DFT results

With r2SCAN, we obtain for Rb2SnCd2Te4 in C2/m a formation energy from the elements of -0.77 eV/atom.

With r2SCAN, we obtain for CaTiPd2 in P4/mmm a c-axis resistivity scaling figure of merit (ρ_0λ) of 18.56 10⁻¹⁶ Ω m².

With PBEsol, we obtain for B4N3P in Cm a minimum optical phonon frequency ω_min at the Γ point (imaginary modes negative) of 301.5 cm^-1.

With r2SCAN, we obtain for Sr2CdSb2 in No. 36 (+0.5% uniaxial strain along [001]) a calculated smallest direct gap of 1.061 eV.

Calculations on ScGeS in P4/nmm with rev-vdW-DF2+U+SOC yield a density of states within about 0.2 eV of the Fermi energy of 0.330 states/eV per atom.

Calculations on Pt3Ag in No. 187 with RPA@r2SCAN yield a formation energy from the elements of 0.01 eV/atom.

Calculations on K5CuO2Te in No. 123 with DD-r2SCANH yield a calculated smallest direct gap of 3.814 eV.

Calculations on ordered In0.4Ga0.2Al0.4P in No. 119 with r2SCAN (remark: without LO-TO splitting) yield a highest Γ-point phonon frequency of 443 cm^-1.

With PET-OMAD-S (machine-learned potential), we obtain for Ti2Pt2GePb in No. 160 a C44 of 53.03 GPa, a Voigt-Reuss-Hill Poisson ratio ν_VRH of 0.332, a polycrystalline longitudinal sound velocity of 4.394 km/s, a shear sound speed (polycrystalline) of 2.206 km/s and a Debye characteristic temperature from elastic data of 276.8 K.

Calculations on Li2MgIn in No. 225 with BEEF-vdW yield a volume of 19.0 Å³ per atom.

Calculations on CsO in No. 64 with r2SCAN+D3(BJ)-ATM yield a volume of 25.9 Å³ per atom. Experimentally, CsO (Immm) has a volume of 26.11 Å³/atom (diffraction).

With PBEsol, we obtain for Hf2MgN in No. 63 (remark: without LO-TO splitting) a highest Γ-point phonon frequency of 561 cm^-1.

Calculations on WRuIr2 in No. 63 with PBEsol yield a volume of 14.1 Å³ per atom.

Calculations on ordered AgGaSe1.5Te0.5 in No. 5 with HSE06 (remark: without LO-TO splitting) yield a highest Γ-point phonon frequency of 236 cm^-1.

Calculations on Cu2GeTe3 in No. 44 with HSE06 yield a density of states within about 0.2 eV of the Fermi energy of 0.065 states/eV per atom.

Calculations on Cs2AgBiBr6 in No. 225 (at 2 GPa) with LDA yield a m_e* of 0.26 m0.